PBEsol run on ScGaO3 [R3c], at 7.5 GPa finished: volume per atom = 10 Å³/atom
PBE run on GeSiO4 [R-3m] (remark: doubtful) finished: volume per atom = 19 Å³/atom
MACE-MPA-0 (machine-learned potential) run on Cr1 Ga2 Mn1 [Fm-3m] finished: volume per atom = 14 Å³/atom
PBEsol run on B2 NiAl, +1.6% (111) biaxial strain finished: volume per atom = 12 Å³/atom [measured: unstrained NiAl (Pm-3m): volume = 11.96 Å³/atom (diffraction)]
PBEsol run on Ir1 La1 P1 [I41md], -0.75% (110) biaxial strain finished: volume per atom = 20 Å³/atom
CHGNet 0.3.0 (machine-learned potential) run on Ge9 Sn1 [Imm2], +0.75% [100] uniaxial strain finished: volume per atom = 25 Å³/atom
r2SCAN run on C15 CaPt2 [Fd-3m] finished: volume per atom = 19 Å³/atom
r2SCAN run on Ag2 H1 [P-3m1] finished: volume per atom = 13 Å³/atom